DFT results

With LDA, we obtain for SnTiPb2O6 in P4/mmm, No. 123 (in the unit cell of Ba2TiSnO6) a mean distance to the nearest neighbour of 2.153 Å and a mean distance from the Pb site to its 12 nearest neighbours of 2.847 Å.
With EAM (force field), we obtain for Ni2CoFe in Pmma, No. 51 ((001) in-plane biaxial strain of +1.6%, no out-of-plane cell relaxation) an energy relative to the unstrained cell of 6.406 meV/atom and a mean in-plane stress, positive in tension of 5.472 GPa.
With PET-OMAD-S (machine-learned potential), we obtain for Y2Sc2GaN5 in R3m (remark: without LO-TO splitting) a top optical phonon of 629 cm⁻¹.
With BLYP, we obtain for Cu2SSe in P3m1, No. 156 an energy of formation of -0.16 eV per atom.
With PET-OMAD-S (machine-learned potential), we obtain for Ge3Si2 in R-3m, No. 166 (biaxial ε∥ = -1.2%, (0001) plane) a volume of 21.2 Å³ per atom.
Calculations on R8 Si in R-3, No. 148 (uniaxial [0001] strain of -0.5%) with PET-OMAD-S (machine-learned potential) yield a volume of 17.6 Å³ per atom. In experiments on unstrained Si (Fd-3m), the volume is 20.02 Å³/atom (diffraction).
With EAM (force field), we obtain for B2 CoAl in Pm-3m (at 15 GPa) a volume of 12.0 Å³ per atom.
With optB86b-vdW, we obtain for CuSn2ZnO4 in P4mm (at 2 GPa) a density of states within about 0.2 eV of the Fermi level of 0.223 states/eV per atom.
Calculations on Ge3Si5C4 in P3m1, No. 156 (external pressure of 1.5 GPa) with PBE yield a lattice constant a of 3.421 Å, a lattice constant c of 17.43 Å, a density of 3.819 g/cm³, a mean distance to the nearest neighbour of 2.003 Å, a shortest distance from Si to its first shell of neighbours of 1.877 Å and a longest distance from Si to its first shell of neighbours of 2.359 Å.
With PBEsol, we obtain for MnFeNi2 in I-4m2 (+1.5% uniaxial strain along [100], other dimensions held) (remark: not the ground state) a density of states within about 0.2 eV of the Fermi level of 1.556 states/eV per atom, a mean Fermi velocity of 2.116 10⁵ m/s, a spin polarisation near the Fermi level of -1.20 %, a largest spin moment on one atom of 1.027 μB, an energy relative to the unstrained cell of 2.514 meV/atom and a uniaxial stress, positive in tension of 4.944 GPa.
Calculations on TiSiC2 in P3m1, No. 156 (P3m1-type order, 38% pairs of dissimilar atoms) with PBEsol (remark: doubtful: it includes the strain energy of another functional's geometry) yield an energy relative to the P3m1 order with 25% unlike pairs of 26.60 meV/atom.
With Stillinger-Weber (force field), we obtain for Cd5S3Se2 in R3m, No. 160 ((11-20) in-plane biaxial strain of -1.5%, no out-of-plane cell relaxation) an energy relative to the unstrained cell of 5.276 meV/atom and a mean in-plane stress, positive in tension of -2.229 GPa.